Calculated properties

Rb2Se3 (Cmc21), uniaxial [010] strain of -2.25%; PET-OMat-S (machine-learned potential); V/N 35.6 Å³/atom; vs experiment: unstrained Rb2Se3 (Cmc21): volume = 34.02 Å³/atom (diffraction)
Cr2SrAs2 (I4/mmm), uniaxial [001] strain of +3.6%; PET-OMat-S (machine-learned potential) (remark: doubtful: it relaxed to a cell whose proportions differ from the given one's by over 8%); V/N 20.9 Å³/atom
GaSe (P63/mmc); PET-OMAD-S (machine-learned potential); V/N 20.6 Å³/atom; vs experiment: GaSe (P-6m2): volume = 24.14 Å³/atom (diffraction)
rubidium tetrachlorocuprate (Cmce), (001)-plane biaxial strain: +2%; SevenNet-0 (machine-learned potential); V/N 30.4 Å³/atom; vs experiment: unstrained Rb2CuCl4 (Cmce): volume = 28.70 Å³/atom (diffraction)
Sn4S7Se (R3m); MACE-MPA-0 (machine-learned potential); V/N 24.3 Å³/atom
Pt2NbSi3 (Pmc21); LDA; V/N 14.9 Å³/atom
NaAuTe4 (P2/c), under an applied pressure of 8 GPa; r2SCAN; V/N 26.3 Å³/atom
GeSi5C6 (P31m), +1% biaxial strain in the (10-10) plane; PBE; V/N 11.0 Å³/atom
BiLi2SbF12 (P-1); PBE (remark: doubtful); V/N 14.5 Å³/atom
Ba2ZrTiO6 (P4/mmm), at 16 GPa; PET-OMat-S+D3(BJ) (machine-learned potential); V/N 12.8 Å³/atom
D019 GaTi3; PET-MAD-S 1.6 (machine-learned potential); V/N 16.2 Å³/atom; vs experiment: volume = 16.54 Å³/atom (diffraction)
Nb2Zr3HfN6 (P3m1), (0001)-plane biaxial strain: -0.5%; PBEsol; V/N 11.2 Å³/atom
SnGe (P3m1); SevenNet-0 (machine-learned potential); V/N 30.1 Å³/atom
iron thiogallate (P-42m); PBEsol (remark: not the ground state); V/N 20.1 Å³/atom; vs experiment: FeGa2S4 (P-3m1): volume = 19.91 Å³/atom (diffraction)
Al4Te2SeS (P3m1); r²SCAN+D3(BJ)-ATM+SOC; V/N 27.3 Å³/atom
AuInI4 (C2/m), at 1 GPa; PBE+D3(BJ); V/N 33.2 Å³/atom
ZrTa2TiSi4 (Pmm2), -0.75% uniaxial strain along [010]; MACE-MPA-0 (machine-learned potential); V/N 16.0 Å³/atom
Sb4S3Te3 (C2/m), (001)-plane biaxial strain: -2%; PET-OMat-S+D3(BJ) (machine-learned potential); V/N 27.7 Å³/atom
Zr5TaC4Si2 (P-3m1); LDA; V/N 14.2 Å³/atom
Ga4Na9 (Cmcm), under an applied pressure of 3 GPa; MACE-MPA-0 (machine-learned potential); V/N 23.1 Å³/atom
boron nitride (Fmm2), (010)-plane biaxial strain: +1.5%; LDA; V/N 9.0 Å³/atom; vs experiment: unstrained BN (F-43m): volume = 5.91 Å³/atom (diffraction)
FePtMn2 (F-43m); MACE-MPA-0 (machine-learned potential); V/N 13.7 Å³/atom
Sn5STe4 (I4/mmm), uniaxial [001] strain of +0.75%; PBE; V/N 31.6 Å³/atom
Al3As2Sb (I-4m2), (001)-plane biaxial strain: +2%; LDA; V/N 24.7 Å³/atom